Computed values

CoNiCu (P3m1)
functional: DFT-PBEsol
mean atomic volume: 10.7 Å3/atom

Ni2Au3CuSn6 (P-31m), ε_biax = +1% in the (0001) plane
functional: DFT-PBEsol
mean atomic volume: 19.7 Å3/atom

Nb3TiSi2Sn2 (P3m1)
functional: MACE-MPA-0 (machine-learned potential)
mean atomic volume: 18.9 Å3/atom

orthorhombic Cr3C2, P = 1.5 GPa
functional: DFT-r2SCAN
mean atomic volume: 8.6 Å3/atom
experiment: Cr3C2 (Pnma) at ambient pressure: volume 9.02 Å³/atom (diffraction)

RbAuF4 (P4/mmm), P = 2.5 GPa
functional: MACE-MPA-0 (machine-learned potential)
mean atomic volume: 18.9 Å3/atom
experiment: RbAuF4 (I4/mcm) at ambient pressure: volume 18.86 Å³/atom (diffraction)

PbGe3C2 (P3m1)
functional: MS0
mean atomic volume: 17.8 Å3/atom

WAs (Cmcm)
functional: DFT-HSE06
mean atomic volume: 15.6 Å3/atom

NbS (P-6m2), -0.75% uniaxial strain parallel to [1-100]
functional: DFT-PBEsol
mean atomic volume: 15.1 Å3/atom
experiment: unstrained NbS (P-6m2): volume 15.55 Å³/atom (diffraction)

Ge4Si3 (R3m)
functional: DFT-PBEsol
mean atomic volume: 21.5 Å3/atom

Hf2InP (P63/mmc), ε_biax = +0.75% in the (0001) plane
functional: PET-OMAD-S (machine-learned potential)
mean atomic volume: 20.3 Å3/atom

Cd3Zn5Te8 (R3m), P = 3 GPa
functional: bond-order (force field)
mean atomic volume: 28.1 Å3/atom

Sr2Zn4GeSi3 (P-4m2), ε_biax = -1% in the (001) plane
functional: DFT-r2SCAN
mean atomic volume: 19.1 Å3/atom

TiMoSi6C8 (R3m), P = 10 GPa
functional: PET-OMat-S (machine-learned potential)
mean atomic volume: 10.6 Å3/atom

Ni2AuBi (F-43m)
functional: DFT (LDA)
mean atomic volume: 15.7 Å3/atom

GaIn3AlN5 (R3m)
functional: DFT-HSE06
mean atomic volume: 13.6 Å3/atom

beta-Cr2N (P-31m), +1% uniaxial strain along [1-100]
functional: DFT-r2SCAN
mean atomic volume: 9.6 Å3/atom
experiment: unstrained Cr2N (P-31m): volume 9.97 Å³/atom (diffraction)